Simulation summary

Formula & Space group & Case & Theory & Remark & net magnetic moment μ [μB per atom] & lab value \\
\hline
monoclinic CoPd$_{2}$ & C2/m, monoclinic & - & r²SCAN & - & 0.90 & - \\
Co$_{5}$Pt$_{4}$ & - & slab model of the (110) surface, around 11 Å thick, {100} surface in the parent cubic setting, substitutional Cu on the outermost Co sites & PBEsol & - & 0.99 & - \\
rhombohedral MnPt$_{3}$O$_{8}$ & R-3m, rhombohedral & 2D sheet, 2L & GAM & not the ground state & 0.25 & - \\
tetragonal ErTiGe & P4/nmm, tetragonal & - & r²SCAN+SOC & - & 1.16 & saturation moment per atom = 2.767 μB (polycrystal, in a saturating field, 2 K, magnetisation isotherm up to 7 T) \\
Ru$_{2}$Co$_{3}$ & - & slab model of the (001) surface, around 13 Å thick, {110} surface in the parent cubic setting, substitutional Ir on the outermost Ru sites & vdW-DF-C09 & - & 0.92 & - \\
monoclinic PrRuSi$_{2}$ (010) & P2$_{1}$/m, monoclinic & 4.1-Å-thick slab & vdW-DF2 & - & 0.59 & - \\
RuCo4Si5 & P4/mmm & (101) surface, 11.1 Å film & HSE06 & - & 0.30 & - \\
cubic Co$_{2}$AlSi & Fm-3m, cubic & - & WC & - & 0.27 & - \\
Co2PtNi3 & Amm2 & (010) surface, 3.9 Å film & r²SCAN & - & 1.18 & - \\
EuIr2 & Fd-3m & - & mBEEF & - & 2.08 & - \\
orthorhombic In$_{2}$VO$_{5}$ (010) & Cmcm, orthorhombic & 10.7-Å-thick slab & HSE06 & - & 0.12 & - \\
tetragonal Mn$_{4}$Fe$_{2}$PtNi$_{3}$ (110) & P4mm, tetragonal & 4.0-Å-thick slab & HSE06 & - & 2.64 & - \\
orthorhombic MnFe$_{2}$PtNi$_{4}$ & Amm2, orthorhombic & - & r²SCAN & - & 1.66 & - \\
monoclinic TiWCo$_{2}$Si$_{4}$ & P2/m, monoclinic & - & r²SCAN & - & 0.13 & - \\
orthorhombic Fe$_{3}$RuZn$_{12}$ & Amm2, orthorhombic & - & HSE12s & not the ground state & 0.52 & - \\
tetragonal WFePt$_{2}$ (110) & P4/mmm, tetragonal & 7.7-Å-thick slab & WC & - & 0.81 & - \\
monoclinic Fe$_{2}$Ir (110) & C2/m, monoclinic & 5.3-Å-thick slab & HISS & - & 2.55 & - \\
β-USi$_{2}$ (11-20) & P6/mmm, hexagonal & 8.0-Å-thick slab & PBEsol & - & 0.56 & - \\
trigonal Ni$_{2}$H (10-10) & P-3m1, trigonal & 10.9-Å-thick slab & PBEsol & - & 0.20 & - \\
tetragonal SrMn$_{2}$C$_{2}$ (100) & I4/mmm, tetragonal & 7.1-Å-thick slab & r²SCAN & - & 0.94 & - \\
tetragonal MnAuAg (110) & I4mm, tetragonal & 4.7-Å-thick slab & r²SCAN+rVV10 & - & 1.51 & - \\
trigonal Ba$_{4}$Ir$_{2}$O$_{9}$ & P-3m1, trigonal & - & PBEsol & - & 0.25 & - \\
Cr5Fe3 & Cmmm & (010) surface, 7.9 Å film & PBEsol & doubtful: the cells may be in different spin or electronic states, so their differences needn't come from the stated change & 0.77 & - \\
orthorhombic NiO$_{2}$F (110) & C222$_{1}$, orthorhombic & 11.9-Å-thick slab & PBEsol & - & 0.15 & - \\
K2MnI3Cl3 & Fmm2 & - & HSE06 & - & 0.33 & - \\
K2MnH6 & Fm-3m & (110) surface, 8.6 Å film & r²SCAN+rVV10 & - & 0.33 & - \\
monoclinic TaMnTe$_{2}$ & P2$_{1}$/c, monoclinic & 2D sheet, 1L nanosheet & LDA & - & 0.14 & - \\
hexagonal MnGe (10-11) & P6/mmm, hexagonal & 10.8-Å-thick slab & HSE06 & - & 1.66 & - \\
monoclinic FeIr$_{4}$Rh$_{3}$ & C2/m, monoclinic & - & PBEsol & - & 0.35 & - \\
Rh$_{3}$Sn$_{4}$ & - & slab model of the (100) surface, thickness ~12 Å, Co replacing the outermost Rh atoms & HSE06 & - & 0.25 & - \\
monoclinic CuC$_{4}$N$_{2}$H$_{4}$Cl$_{2}$ & C2/m, monoclinic & - & rVV10 & - & 0.08 & - \\
TaCo$_{2}$Ni & - & slab model of the (100) surface, thickness ~9 Å, Ir replacing the outermost Co atoms & HSE06 & - & 0.47 & - \\